Computed values

[r2SCAN] ZnHgBeS3 (Imm2), ε_biax = -1.5% in the (100) plane: lattice constant a = 3.786 Å, lattice constant b = 3.692 Å, lattice constant c = 16.51 Å, density = 5.342 g/cm³, mean distance to the nearest neighbour = 2.264 Å, shortest distance from Hg to its first shell of neighbours = 2.520 Å
[r2SCAN] CuPN2 (I-42d), -1.2% uniaxial strain along [001]: lattice constant a = 4.482 Å, lattice constant c = 7.599 Å, density = 5.332 g/cm³, mean distance to the nearest neighbour = 1.759 Å, shortest distance from Cu to its first shell of neighbours = 2.099 Å, longest distance from Cu to its first shell of neighbours = 2.099 Å [lab value: unstrained CuPN2 (I-42d): a = 4.503, c = 7.616 Å (powder X-ray diffraction)]
[r2SCAN] InGa3N4 (Pmm2), at 4 GPa: lattice constant a = 3.237 Å, lattice constant b = 6.520 Å, lattice constant c = 4.597 Å, density = 6.504 g/cm³, mean distance to the nearest neighbour = 1.961 Å, shortest distance from Ga to its first shell of neighbours = 1.931 Å
[r2SCAN] ordered Ga0.4Al0.6Sb (I-4m2): lattice constant a = 4.360 Å, lattice constant c = 30.74 Å, density = 4.712 g/cm³, mean distance to the nearest neighbour = 2.666 Å
[r2SCAN] Ir2HfMg (Immm): lattice constant a = 4.489 Å, lattice constant b = 4.489 Å, lattice constant c = 6.344 Å, density = 15.26 g/cm³, mean distance to the nearest neighbour = 2.748 Å, mean distance from Mg to its 8 nearest neighbours = 2.748 Å
[r2SCAN] InPS4 (I-4), +0.5% strain applied along the [001] axis: lattice constant a = 5.728 Å, lattice constant c = 9.091 Å, density = 3.051 g/cm³, mean distance to the nearest neighbour = 2.120 Å, shortest distance from In to its first shell of neighbours = 2.499 Å, longest distance from In to its first shell of neighbours = 2.499 Å [lab value: unstrained InPS4 (I-4): a = 5.623, c = 9.058 Å (diffraction); unstrained InPS4 (tetragonal, I-4): density = 3.177 g/cm³ (calculated from X-ray cell)]
[r2SCAN+rVV10] PbBrI (P2_1/m): lattice constant a = 7.367 Å, lattice constant b = 4.484 Å, lattice constant c = 7.752 Å, density = 5.798 g/cm³, mean distance to the nearest neighbour = 3.105 Å, β of the conventional cell = 112.2 °
[r2SCAN] Zn3Ti (P6_3/mmc): lattice constant a = 5.565 Å, lattice constant c = 4.299 Å, density = 7.028 g/cm³, mean distance to the nearest neighbour = 2.677 Å
[r2SCAN] AuMnSc2C (P4/mmm) (remark: not the ground state): lattice constant a = 4.537 Å, lattice constant c = 3.923 Å, density = 7.276 g/cm³, mean distance to the nearest neighbour = 2.292 Å, shortest distance from C to its first shell of neighbours = 1.962 Å, longest distance from C to its first shell of neighbours = 1.962 Å
[r2SCAN] TiAl4O8 (C2/m): lattice constant a = 11.72 Å, lattice constant b = 2.935 Å, lattice constant c = 9.248 Å, density = 3.565 g/cm³, mean distance to the nearest neighbour = 1.806 Å, β of the conventional cell = 123.8 °
[r2SCAN] ZrZnGa2 (P4/mmm), at 1.5 GPa: lattice constant a = 4.052 Å, lattice constant c = 3.973 Å, density = 7.536 g/cm³, mean distance to the nearest neighbour = 2.837 Å, mean distance from the Zn site to its 12 nearest neighbours = 2.847 Å
[r2SCAN] KCaBiI6 (P312): lattice constant a = 7.982 Å, lattice constant c = 7.646 Å, density = 4.132 g/cm³, mean distance to the nearest neighbour = 3.153 Å, shortest distance from Bi to its first shell of neighbours = 3.100 Å, longest distance from Bi to its first shell of neighbours = 3.100 Å